Compound  Symmetry  System  Theory  Magnetic moment per atom [μB per atom]  measured
inverse Heusler Mn2CoGe  -  +2.4% strain applied along the [110] axis  r²SCAN  1.80  unstrained Mn2CoGe (F-43m): saturation moment per atom 0.7475 μB (polycrystal, 5 K, SQUID)
Fe2GaC  P-6m2  -  SOGGA  0.00  -
CoPt4  I4/mmm  +1.6% biaxial strain in the (001) plane, other dimensions held  GGA-PBEsol  0.58  -
Hf2VS6  #148  P = 3 GPa  AM05+SOC  0.11  -
LaCrGe3  #194  -  GGA-PBE  0.26  saturation moment per atom 0.25 μB (hexagonal)
Hf3Co4Al  #166  lattice fixed to that of Hf3Ru4Al  GGA-PBEsol  0.37  -
NaTlRuF6  F-43m  -  SOGGA11  0.22  -
EuAg2Si2  #139  (110) biaxial strain, ε∥ = +1.6%, ε⊥ = 0  r²SCAN  1.36  -
CoPd5  #65  -  BLYP  0.60  -
marcasite-type CoN2  -  -  r²SCAN  0.19  -
ScMn2B6  #71  magnetic moments reversed on every other (010) plane  MS1  0.00  -
NiAlCl6  #12  -  PBEsol+SOC  0.12  -